PET-MAD-S 1.6 (machine-learned potential) predicts that cubic ordered Ta₀.₇₅Nb₀.₂₅ (space group Fm3̄m, No. 225) has a formation enthalpy of 0.00 eV atom⁻¹. PBE+D3(BJ) gives rhombohedral Sb₂Te₃ (space group R3̄m, No. 166) a formation enthalpy of -0.13 eV atom⁻¹. When Sb2Te3 (R-3m) is measured, the formation enthalpy is -56.5 kJ/mol (rhombohedral, 298 K). revPBE predicts that B2 MnNi (remark: doubtful: it includes the strain energy of another functional's geometry) has a formation enthalpy of -0.09 eV atom⁻¹. DFT-PBE predicts that monoclinic BiGaRu₂ (space group P2₁, No. 4) (remark: doubtful: it includes the strain energy of another functional's geometry) has a formation enthalpy of 0.29 eV atom⁻¹. SevenNet-0 (machine-learned potential) gives monoclinic C₆Ta₄TiW (space group C2/m, No. 12) a formation enthalpy of -0.57 eV atom⁻¹. SevenNet-0 (machine-learned potential) gives orthorhombic PtS₄Sn (space group Imma, No. 74) a formation enthalpy of -0.33 eV atom⁻¹. DFT (LDA) predicts that monoclinic SeTeW (space group Pm, No. 6) (remark: doubtful: it includes the strain energy of another functional's geometry) has a formation enthalpy of -0.31 eV atom⁻¹. DFT-PBE gives In6C3Te2S (space group Cm) a formation enthalpy of 0.38 eV atom⁻¹. DFT-PBEsol predicts that hexagonal Rh₃W (space group P6₃/mmc, No. 194) (remark: doubtful: it includes the strain energy of another functional's geometry) has a formation enthalpy of -0.29 eV atom⁻¹. PET-OMat-S (machine-learned potential) predicts that cubic ordered Sn₀.₆₂₅Si₀.₃₇₅ (space group P4̄3m, No. 215) has a formation enthalpy of 0.15 eV atom⁻¹. PET-OMAD-S (machine-learned potential) predicts that orthorhombic HfS₄Sn (space group Imma, No. 74) has a formation enthalpy of -0.97 eV atom⁻¹. PET-OMAD-S+D3(BJ) (machine-learned potential) predicts that monoclinic Bi₄Sb₂Te₉ (space group C2/m, No. 12) has a formation enthalpy of -0.19 eV atom⁻¹. PET-MAD-S 1.6 (machine-learned potential) gives cubic ordered Ta₀.₂₅Nb₀.₇₅C (space group Pm3̄m, No. 221) a formation enthalpy of -0.70 eV atom⁻¹. PBEsol+D3 gives trigonal Ag₃C₂NaO₆ (space group P3̄m1, No. 164) a formation enthalpy of -0.97 eV atom⁻¹. PET-OMat-S (machine-learned potential) gives monoclinic Ge₄HfSi₂Ta₂ (space group P2, No. 3) a formation enthalpy of -0.34 eV atom⁻¹. PET-MAD-S 1.6 (machine-learned potential) gives TiMo2WGe8 (space group Pm) a formation enthalpy of -0.13 eV atom⁻¹. r2SCAN+D3(BJ) gives monoclinic Bi₂S₃Sb₂Se₂Te (space group Pm, No. 6) a formation enthalpy of -0.35 eV atom⁻¹. DFT-PBEsol gives tetragonal CrO₁₂ReW₂ (space group I4/mmm, No. 139) (remark: doubtful: it includes the strain energy of another functional's geometry) a formation enthalpy of -1.84 eV atom⁻¹. WC gives trigonal B₂NP (space group P3m1, No. 156) (remark: doubtful: it includes the strain energy of another functional's geometry) a formation enthalpy of -0.32 eV atom⁻¹. PET-MAD-S 1.6 (machine-learned potential) gives InCl (space group Cmcm) a formation enthalpy of -0.98 eV atom⁻¹. Experimentally, InCl (cubic, P213) has a formation enthalpy of -186.2 kJ/mol (298 K). SevenNet-0 (machine-learned potential) predicts that tetragonal K₂LaNb₄O₁₂Sc (space group I4/mmm, No. 139) has a formation enthalpy of -2.57 eV atom⁻¹. DFT-PBEsol predicts that wulfenite (MoO₄Pb) (space group I4₁/a, No. 88) has a formation enthalpy of -1.87 eV atom⁻¹. When it is measured, the formation enthalpy is -1052 kJ/mol (solution calorimetry). MACE-MPA-0 (machine-learned potential) predicts that cubic BeCo₂Fe (space group Fm3̄m, No. 225) has a formation enthalpy of -0.16 eV atom⁻¹. PBE+D3(BJ) predicts that tetragonal ordered In₀.₅Al₀.₅Sb (space group I4̄2d, No. 122) has a formation enthalpy of -0.08 eV atom⁻¹. PET-MAD-S 1.6 (machine-learned potential) predicts that rhombohedral AuMg₅ (space group R32, No. 155) has a formation enthalpy of -0.19 eV atom⁻¹. SevenNet-0 (machine-learned potential) gives TiAu4 (space group I4/m) a formation enthalpy of -0.29 eV atom⁻¹. DFT-PBE predicts that orthorhombic NiPdSi (space group Amm2, No. 38) has a formation enthalpy of -0.52 eV atom⁻¹. LAK gives a freestanding sheet of S₈Sn₂TiZr (remark: doubtful: it includes the strain energy of another functional's geometry) a formation enthalpy of -0.99 eV atom⁻¹. PW91 predicts that NiPtAg6Cu8 (space group Pm) (remark: doubtful: it includes the strain energy of another functional's geometry) has a formation enthalpy of 0.10 eV atom⁻¹. r2SCAN+D3(BJ) predicts that monoclinic ordered In₀.₅Ga₀.₅Se (space group Pm, No. 6) (remark: doubtful: it includes the strain energy of another functional's geometry) has a formation enthalpy of -0.66 eV atom⁻¹. DFT (r2SCAN) gives a sheet of SnBiSbTe4 (space group R3m) (1 layer) (remark: doubtful: it includes the strain energy of another functional's geometry) a formation enthalpy of -0.21 eV atom⁻¹. WC predicts that NiH (space group Fm-3m) (remark: doubtful: it includes the strain energy of another functional's geometry) has a formation enthalpy of -0.11 eV atom⁻¹. In the lab, it shows a formation enthalpy of -4.4 kJ/mol.